Crystal, Space group, System, Method, Remark, Result, measured
Nb2MoAl, Pm-3m, -, DFT (LDA), -, N(E) within ~0.4 eV of E_F 0.814 states/eV per atom, -
In3TiSn2O6, C2/m, "C2/m site ordering, fraction of unlike pairs = 67%", DFT-HSE06, -, N(E) within ~0.4 eV of E_F 0.113 states/eV per atom; largest atomic spin magnetic moment 0.760 μB, -
Mo4Pd4AgAu3, C2, -, DFT-r2SCAN, -, N(E) within ~0.4 eV of E_F 0.750 states/eV per atom, -
NiPt, Pmma, pressurized to 9 GPa, PBEsol+SOC, -, N(E) within ~0.4 eV of E_F 1.613 states/eV per atom; largest atomic spin magnetic moment 0.538 μB; highest atom-resolved orbital moment m_L in absolute value 0.069 μB, "Ni0.5Pt0.5 (alloy, Fm-3m) at ambient pressure: ordered moment = 0.28 μB (for Ni, magnetic diffuse neutron scattering)"
In4Al2N5As, P3m1, -, r2SCAN+rVV10, -, N(E) within ~0.4 eV of E_F 0.148 states/eV per atom, -
Al3Sb2As, Cmcm, "+2.4% [001] uniaxial strain, lateral dimensions fixed", DFT-r2SCAN, -, N(E) within ~0.4 eV of E_F 0.323 states/eV per atom; energy relative to the unstrained structure 4.644 meV per atom; longitudinal stress in uniaxial tension (+) or compression (−) 2.710 GPa, -
Nb3AlN2, P63/mmc, "(0001) biaxial strain, ε = -1%", HISS, -, N(E) within ~0.4 eV of E_F 0.490 states/eV per atom; energy relative to the unstrained structure 2.655 meV per atom; average of the two in-plane principal stresses (tension taken as positive) -2.895 GPa, -
WTiSi2C4, P3m1, "P3m1 site ordering, fraction of unlike pairs = 10%", DFT-HSE06, -, N(E) within ~0.4 eV of E_F 0.222 states/eV per atom, -
Hf4S4Se3Te, P3m1, -, mBEEF, -, N(E) within ~0.4 eV of E_F 0.192 states/eV per atom, -
U2Fe3Al, P63/mmc, -, OFR2, doubtful, N(E) within ~0.4 eV of E_F 1.392 states/eV per atom; spin polarization near E_F -23.39 %; largest atomic spin magnetic moment 1.208 μB, -
Pt5SSe4Te5, P3m1, -, HSE06+D3(BJ), -, N(E) within ~0.4 eV of E_F 0.308 states/eV per atom, -
Au3NiSn3, R-3, -, DFT-HSE06, -, N(E) within ~0.4 eV of E_F 0.335 states/eV per atom, -